Calculated properties

| Compound | Space group | System | experiment | Method | Remark | Result |
|---|---|---|---|---|---|---|
| W-Ag compound WAg | Cmme | (100) surface plane, film thickness 9.4 Å | - | r²SCAN | - | vacuum work function 4.06 eV |
| ordered W1.5Mo1.5Al | R32 | neutral vacancy on the molybdenum sublattice, pure-element reservoirs, 32-atom supercell | - | MACE-MPA-0 (machine-learned potential) | - | ΔE_f 2.97 eV |
| Cs-Rb-Ca-Bi compound CsRbCa2Bi2 | P4mm | - | - | DFT-LDA | - | compression modulus 20 GPa |
| Ga2AlP3 | Cc | - | - | GW (G0W0 from PBEsol) | - | calculated E_g (direct) 2.524 eV |
| ordered Si0.5Ge0.3Sn0.2 | Cm | - | - | GGA-PBEsol | - | formation enthalpy 0.07 eV/atom |
| Gd-Fe-Bi compound Gd6FeBi2 | P-62m | substitutional cadmium impurity at the bismuth site, 1/6 substitution | - | MACE-MPA-0 (machine-learned potential) | - | substitution energy 1.60 eV |
| V4InGaC2 | P-6m2 | (11-20) surface, 5.9 Å film | - | r²SCAN | - | N(E) within ~0.2 eV of E_F 0.524 states/eV per atom |
| Ag3Al7 | C2/m | - | - | DFT-LDA | - | N(E) within ~0.2 eV of E_F 0.321 states/eV per atom |
| Sc2GeSe4 | I41/amd | - | - | r²SCAN | - | lattice constant a 7.993 angstrom; unit cell dimension c 11.31 angstrom |
| L12 PtNi3 | - | substitutional sodium impurity at the nickel site, 1/24 substitution | - | r2SCAN+rVV10 | doubtful: it includes the strain energy of another functional's geometry | substitution energy 1.52 eV |
| Heusler NbNi2Sn(110) | - | film thickness 6.5 Å | - | HSE | doubtful: it includes the strain energy of another functional's geometry | surface energy per unit area 1.79 J/m2 |
| Zr-Co-Pt compound ZrCoPt2 | I4/mmm | (100) surface plane, film thickness 7.8 Å | - | v2-sregTM | - | N(E) within ~0.2 eV of E_F 0.781 states/eV per atom; spin polarization P close to the Fermi level -30.22 %; largest local magnetic moment (spin contribution) 1.963 Bohr magnetons |
| ordered Hf0.5Ti1.5Pd | P4mm | neutral hafnium-on-titanium antisite (site 1 of 3), 24 atoms/cell | - | HSE | - | N(E) within ~0.4 eV of E_F 0.523 states/eV per atom |
| Cd4Hg3SeTe6 | P1 | As substituting for Te (site 3 of 6), 1 in 12 | - | N12 | doubtful: it includes the strain energy of another functional's geometry | substitution energy 1.32 eV |
| titanium iron silicide TiFeSi | Pnma | neutral vacancy on the iron sublattice, 24 atoms/cell | - | HSE | - | N(E) within ~0.4 eV of E_F 0.292 states/eV per atom |
| Mg2Cd2S3Se | Cm | - | - | PBEsol+D3(BJ) | - | average electron effective mass 0.18 m_0 |
| Ta-W-Al compound Ta2WAl | P4/mmm | (110) surface plane, film thickness 4.7 Å | - | r2SCAN+SOC | - | surface energy per unit area 2.32 J/m2 |
| half-Heusler NiMnSb | F-43m | - | ordered moment 3.85 μB (for Mn, XMCD sum rules) | AM05 | - | N(E) within ~0.4 eV of E_F 0.316 states/eV per atom; spin polarization P close to the Fermi level 67.65 %; largest local magnetic moment (spin contribution) 3.650 Bohr magnetons |
| Al4NP3(11-20) | R3m | film thickness 3.7 Å | - | GGA-PBEsol | - | conduction band minimum below the vacuum level 3.70 eV |
| hafnium titanium silicide HfTiSi | P31m | - | - | HSEsol | - | N(E) within ~0.4 eV of E_F 0.404 states/eV per atom |
| Ba2CuGeSi2 | Fmmm | - | - | HISS | - | N(E) within ~0.4 eV of E_F 0.187 states/eV per atom |
| Hf-Rh-Zn compound HfRh2Zn | P4/mmm | neutral carbon interstitial defect, pure-element reservoirs, 32-atom supercell | - | rev-vdW-DF2 | doubtful: it includes the strain energy of another functional's geometry | ΔE_f 3.24 eV |
| SrCaAg | C2/m | (110) surface, 16.1 Å film | - | HISS | - | vacuum work function 2.56 eV |
| Ag-Sn-Bi compound AgSn2Bi | Cmcm | (001) surface plane, film thickness 17.1 Å | - | PET-OMat-S (machine-learned potential) | - | surface energy per unit area 0.41 J/m2 |
| lanthanum indium germanide La2InGe | Amm2 | (010) surface plane, film thickness 13.9 Å | - | r²SCAN | - | mean nearest-neighbour distance 2.992 angstrom; film thickness (nucleus to nucleus) 11.84 angstrom; shortest interatomic distance d_min 2.756 angstrom |
| SrGa2Si2 | P-3m1 | (11-20) surface, 4.2 Å film | - | DFT-LDA | - | conduction band minimum below the vacuum level 3.43 eV |
| YSbS3(010) | P2_1/m | film thickness 12.2 Å | - | r2SCAN+SOC | doubtful: it includes the strain energy of another functional's geometry | surface energy per unit area 0.48 J/m2 |
| Y-Cu-Al compound Y3CuAl3 | P-1 | substitutional silicon impurity at the aluminum site (next to 2 Al), 1/12 substitution | - | N12 | - | substitution energy -1.25 eV |
| Ca-Y-Al compound CaY3Al8 | R3m | substitutional gallium impurity at the aluminum site (site 3 of 4), 1/32 substitution | - | r²SCAN | - | N(E) within ~0.4 eV of E_F 0.495 states/eV per atom |
| SnGeSi4(100) | I-4m2 | 4.0 Å thick hydrogen-passivated film | - | r²SCAN | - | conduction band minimum below the vacuum level 3.11 eV |
| Nb-Al compound NbAl8 | R3m | two widely spaced dopants | - | vdW-DF3-opt1 | doubtful: it includes the strain energy of another functional's geometry | E_int of the pair (< 0 for attraction) 0.286 eV |
| Sc-Zr-Sn compound Sc3ZrSn2 | P-4m2 | substitutional hafnium impurity at the zirconium site, 1/4 substitution | - | r²SCAN | - | lattice constant a 4.260 angstrom; unit cell dimension c 7.831 angstrom; ⟨d⟩ from the doped site to its 12 NNs 3.150 angstrom; relative change in mean atomic volume -0.236 % |